DFT results

formula; space group; case; expt.; theory; remark; result
ZrNbC2; R-3m, #166; -; -; DFT (PBEsol); -; formation energy -0.81 eV per atom
InSe; C2/m; -4.5% uniaxial strain along [001], other dimensions held; unstrained InSe (gamma (layered), R3m): highest zone-centre phonon 227 cm⁻¹ (Raman); vdW-DF2; without LO-TO splitting; highest zone-center phonon 195 cm⁻¹
geikielite (MgTiO3); -; -3% uniaxial strain parallel to [0001]; unstrained MgTiO3 (R-3): volume 10.25 Å³/atom (diffraction); PET-MAD-S 1.6 (machine-learned potential); -; volume 10.0 Å³ per atom
SnI3; C2/m, #12; -; -; DFT-LDA; -; volume 43.9 Å³ per atom
Mg2Cd2STe3; Cm, #8; under biaxial strain of -1.2% in the (001) plane; -; r2SCAN meta-GGA; -; "energy relative to the unstrained cell 1.540 meV/atom; mean in-plane stress, positive in tension -0.654 GPa"
Hg2SiTe4; I-42m, #121; -; -; DFT (PBEsol); -; computed band gap 0.68 eV
Mg3Zn3S2Te3Se; Cm, #8; -2% uniaxial strain parallel to [010]; -; r2SCAN meta-GGA; -; "longest distance from Mg to its first shell of neighbours 2.786 Å; mean transverse strain 0.602 %"
CaO; P6_3/mmc, #194; -; "CaO (Fm-3m): Young's modulus 181 GPa (polycrystal, 273 K); CaO (lime, Fm-3m): shear modulus 76.1 GPa (polycrystal, 298 K, 98% dense, ultrasonic interferometry)"; PET-OMAD-S (machine-learned potential); -; "shear modulus (Hill average) 66.90 GPa; Young's modulus (Hill average) 167.0 GPa; elastic constant C11 212.4 GPa; elastic constant C12 75.07 GPa; elastic constant C13 23.55 GPa; elastic constant C33 329.6 GPa"
Y2Ru2GeSi; P4mm; at 4 GPa; -; r2SCAN meta-GGA; -; volume 18.9 Å³ per atom
Au3Ga2; P-3m1, #164; -; -; HSE06 hybrid DFT; -; formation energy -0.14 eV per atom
MgSiAs2; Pna21; -; MgSiAs2 (I-42d): band gap 1.83 eV; r2SCAN+D3(BJ); -; computed smallest direct gap 1.987 eV
ZrRuNiIn; F-43m, #216; -; -; optB88-vdW; -; formation energy -0.36 eV per atom
Pt3Ni2; C2/m; -; -; PBEsol+DMFT; -; "largest lasting moment of a d shell in the paramagnet 0.350 μB; largest instantaneous moment of a d shell 1.061 μB; mass enhancement of the quasiparticles 1.574"
BaPb2MgO; P4/mmm, #123; -; -; WC; -; "elastic constant C33 137.6 GPa; elastic constant C44 14.33 GPa; Poisson's ratio (Hill average) 0.295; longitudinal speed of sound in a polycrystal 3.328 km/s; transverse speed of sound in a polycrystal 1.794 km/s; elastic Debye temperature 199.2 K"
H5NCl2; Imm2, #44; -; -; PBEsol+D3(BJ); -; bulk modulus 17 GPa
MgSn2Se2Te; P3m1; -; -; DFT (PBEsol); -; volume 26.2 Å³ per atom
NbVO5; P2_1/m, #11; -; -; rVV10; doubtful; electron effective mass 1.15 electron masses
Cs2MoO2S2; C2/c, #15; under biaxial strain of -1.2% in the (001) plane; -; HSE06 hybrid DFT; -; computed smallest direct gap 3.321 eV
LiAgCl2; P-4m2, #115; -; -; HSE06 hybrid DFT; -; computed band gap 3.95 eV
RbK5P2; P3m1, #156; -; -; HSE06 hybrid DFT; -; computed band gap 0.75 eV
V3Zn6Al2Ga; C2/m, #12; under biaxial strain of -1.5% in the (001) plane; -; r2SCAN meta-GGA; -; volume 13.4 Å³ per atom
Fe4Al3Ge; Im-3m; -; -; r2SCAN meta-GGA; -; volume 11.5 Å³ per atom
LaYPtRh; Amm2, #38; -; -; DFT (PBEsol); -; bulk modulus 99 GPa
HfCo2Cu; P4/mmm; -; -; BEEF-vdW; -; "density of states within about 0.2 eV of the Fermi level 0.845 states/eV per atom; mean Fermi velocity 1.987 10⁵ m/s; spin polarisation near the Fermi level -79.91 %; largest spin moment on one atom 0.491 μB"